MACE-MPA-0 (machine-learned potential) predicts that AsNbO4 (Pnna, orthorhombic) has an E_f of -2.12 eV per atom. PBE+D3(BJ) predicts that ordered SnS1.5Se0.5 (P3m1, trigonal) has an E_f of -0.50 eV per atom. PET-OMAD-S (machine-learned potential) gives Bi2Hg3 (Pn-3m, cubic) an E_f of 0.24 eV per atom. DFT (r2SCAN) predicts that Mg2SnGeO6 (R3) has an E_f of -2.34 eV per atom. PET-MAD-S 1.6 (machine-learned potential) predicts that Al2In3PSb4 (R3m, rhombohedral) has an E_f of -0.22 eV per atom. DFT (r2SCAN) predicts that Ba3O2Se (P-3m1, trigonal) has an E_f of -2.56 eV per atom. SevenNet-l3i5 (machine-learned potential) gives Sb2Te3 (C2/c) (remark: doubtful: it includes the strain energy of another functional's geometry) an E_f of -0.01 eV per atom. In experiments on Sb2Te3 (rhombohedral, R-3m), the formation enthalpy is -56.5 kJ/mol, or -0.117 eV/atom (298 K). rVV10 gives CuGeO2 (P4/nmm) an E_f of -0.87 eV per atom. DFT-LDA gives Bi2AsTe3 (P-3m1, trigonal) (remark: doubtful: it includes the strain energy of another functional's geometry) an E_f of -0.01 eV per atom. DFT (PBE) predicts that HfO2 (I4/m, tetragonal) (remark: doubtful: it includes the strain energy of another functional's geometry) has an E_f of -3.34 eV per atom. In the lab, HfO2 (P21/c) shows a formation enthalpy of -1145 kJ/mol, or -3.955 eV/atom (298 K, Barin thermochemical tables). MACE-MPA-0+D3(BJ) (machine-learned potential) predicts that Ag2Li7N3 (R-3m, rhombohedral) has an E_f of -0.34 eV per atom. DFT (PBE) predicts that Sn16Co7Zr6 (Fm-3m, cubic) has an E_f of -0.06 eV per atom. DFT (PBE) predicts that AlIn3P3As (R3m, rhombohedral) has an E_f of -0.31 eV per atom. DFT (PBEsol) gives HfZr3N4 (Cmmm) (remark: doubtful: it includes the strain energy of another functional's geometry) an E_f of -1.96 eV per atom. PET-OMat-S (machine-learned potential) gives Ga4P2AsSb (R3m, rhombohedral) an E_f of -0.28 eV per atom. DFT (r2SCAN) gives Ge2SbScSe5 (P3m1, trigonal) (remark: doubtful: it includes the strain energy of another functional's geometry) an E_f of -0.67 eV per atom. MACE-MPA-0 (machine-learned potential) predicts that Sn3HfSe8 (Cmmm, orthorhombic) has an E_f of -0.40 eV per atom. r2SCAN+rVV10 predicts that SnZnTe2 (P-6m2) has an E_f of -0.17 eV per atom. DFT (PBE) gives CuNiY (Imma, orthorhombic) an E_f of -0.29 eV per atom. DFT (PBE) predicts that Sn7Ir2Fe (Fmm2, orthorhombic) has an E_f of -0.16 eV per atom. SevenNet-l3i5 (machine-learned potential) gives FeCuP (P-62m, hexagonal) an E_f of -0.10 eV per atom. DFT-LDA gives AgInSe2 (I41/amd) an E_f of -0.33 eV per atom. In the lab, AgInSe2 (I-42d) shows a formation enthalpy of -241.8 kJ/mol. DFT (PBE) gives MoRuGe2Si2 (Amm2, orthorhombic) an E_f of -0.15 eV per atom. PW91 gives breithauptite (NiSb) (P63/mmc) an E_f of -0.27 eV per atom. In the lab, it shows a formation enthalpy of -66 kJ/mol (298 K, thermochemical tables). DFT (PBEsol) gives AlBiPAs (P3m1, trigonal) an E_f of -0.07 eV per atom. DFT (PBE) predicts that Cr13In6Ga7 (R-3m) has an E_f of 0.15 eV per atom. DFT (PBEsol) gives Lu2La2N3F3 (Pm, monoclinic) an E_f of -2.54 eV per atom. WC gives ZrTi4N5 (I4/m) (remark: doubtful: it includes the strain energy of another functional's geometry) an E_f of -1.86 eV per atom. DFT (PBEsol) predicts that PbSi2C2Sn (Imm2) (remark: doubtful: it includes the strain energy of another functional's geometry) has an E_f of 0.24 eV per atom. DFT (PBE) predicts that SnAs2S2Te2 (I-4m2) has an E_f of 0.13 eV per atom. DFT (PBEsol) predicts that GaScSi2O7 (C2, monoclinic) has an E_f of -2.83 eV per atom. DFT (PBE) predicts that PbSiCSn (P3m1, trigonal) has an E_f of 0.63 eV per atom.